LaSnSi (lanthanum tin silicide) (space group Cmcm) was studied in r2SCAN meta-GGA, where its magnetic moment equals 0.00 μB/atom.
Within r2SCAN+rVV10, AgTaCl₇ (silver tantalum chloride) (space group P1) is found to have a computed minimum vertical gap between the valence and conduction bands of 0.45 eV.
Within r2SCAN+U, Ni₂PO₄F (space group P1̄) is found to have a mass per unit volume of 4.09 g cm⁻³ and an energy above the convex hull of competing phases of 96 meV per atom.
Cs₂RbInCl₆ (cesium rubidium indium chloride) (space group P1) was studied in r2SCAN+rVV10, where its computed energy band gap equals 4.37 eV.
Within HSE06 hybrid DFT, Pt2ThSe4 (space group I41/a) is found to have a computed energy band gap of 1.57 eV.
Within r2SCAN meta-GGA, NiRa₂TeO₆ (space group Fm3̄m) is found to have a computed minimum vertical gap between the valence and conduction bands of 1.83 eV.
Within DFT (PBE), VFe5AlSi (space group P4/nmm) is found to have a maximum magnetic moment on an individual atom of 2.51 μB, a net magnetization of 0.53 T, a magnitude of the spin polarization at the Fermi level of 54 % and a ferromagnetic stabilization energy relative to the lowest competing magnetic order of 79 meV per magnetic atom.
Within DFT (PBE), NbReSi (space group P-62m) is found to have a formation energy of -0.51 eV/atom.
Within r2SCAN meta-GGA, Li₂Pd₃O₇ (lithium palladium oxide) (space group P3̄c1) is found to have an atomic volume of 11.3 Å³/atom.
Within DD-r2SCANH with spin-orbit coupling, RbBi2BrF6 (space group C2/m) is found to have a computed energy band gap of 5.42 eV.
Within r2SCAN meta-GGA, Mn₄Pt₄B (manganese platinum boride) (space group P4/mmm) is found to have a formation energy of -0.47 eV/atom.
Within r2SCAN meta-GGA, EuAu₄Si₂ (europium gold silicide) (space group Cmmm) is found to have an atomic volume of 18.9 Å³/atom.
K5AuO2I2 (space group Pbam) was studied in HSE06 hybrid DFT, where its computed energy band gap equals 3.45 eV.
CoCs₂SiO₄ (space group I4̄) was studied in r2SCAN meta-GGA, where its magnetic moment equals 0.00 μB/atom.
NbWS (niobium tungsten sulfide) (space group P4/nmm) was studied in r2SCAN+rVV10, where its atomic volume equals 16.4 Å³/atom.
KAgC₂ (potassium silver carbide) (space group P4/mmm) was studied in r2SCAN meta-GGA, where its G equals 16 GPa and its E equals 40 GPa.
Li3P7 (space group R3m) was studied in r2SCAN meta-GGA, where its magnetic moment equals 0.00 μB/atom.
Experiment gives Cs2LiIrC6N6 (Fm-3m) a volume of 19.25 Å³/atom (diffraction). Cs₂LiIrC₆N₆ (space group Fm3̄m) was studied in r2SCAN+rVV10, where its atomic volume equals 18.8 Å³/atom.
Ba₃Re₂O₉ (barium rhenium oxide) (space group R3̄m) was studied in r2SCAN meta-GGA, where its atomic volume equals 14.0 Å³/atom.
Within r2SCAN meta-GGA, ScIrH (scandium iridium hydride) (space group P4/mmm) (element: H) is found to have a computed electronic band gap of the fully H-deintercalated structure of 0.00 eV.
RbAg5S3 (space group P4/nbm) was studied in r2SCAN+rVV10, where its formation energy equals -0.36 eV/atom.
Y₂ScB₅ (yttrium scandium boride) (space group Cmcm) was studied in DFT (PBE), where its G equals 98 GPa and its E equals 227 GPa.
RbTlIn₂S₄ (rubidium thallium indium sulfide) (space group P4/mcc) was studied in r2SCAN meta-GGA, where its atomic volume equals 26.9 Å³/atom.
Within r2SCAN meta-GGA, Ta₂LaO₅N (space group P4/mmm) is found to have an atomic volume of 13.9 Å³/atom.